Calculated properties

Hf6InN(11-20) slab (space group R-3, no. 148), 12.6 Å film by optB88-vdW → calculated energy gap 0.00 eV
BaCaF2 (space group R-3m), (10-10) surface, 5.0 Å film by DFT-PBEsol → calculated energy gap 0.00 eV
SrFeB(100) slab (space group P4/nmm, no. 129), 7.4 Å film by DFT-HSE06 → calculated energy gap 0.00 eV
boron phosphide (space group P4_2/mnm, no. 136) by evGW0@PBEsol → calculated energy gap 1.11 eV [experimental value: BP (F-43m): band gap 2.0 eV (298 K)]
K2PbSn2Se4 (space group C2/m, no. 12) by DFT-PBEsol → calculated energy gap 0.59 eV
scandium(III) selenide(010) slab (space group Fddd, no. 70), 5.4 Å film by DFT-HSE06 → calculated energy gap 2.31 eV [experimental value: bulk Sc2Se3 (Fddd): band gap 2.13 eV]
strontium hexaboride(110) slab (space group Pm-3m, no. 221), 8.9 Å film by DFT-HSE06 → calculated energy gap 0.00 eV [experimental value: bulk SrB6 (cubic hexaboride (CaB6 type), Pm-3m): band gap 1.0 eV (20 K, ARPES)]
CrAlF6(11-20) slab (space group R-3, no. 148), 9.9 Å film by PBEsol+DMFT → calculated energy gap 3.83 eV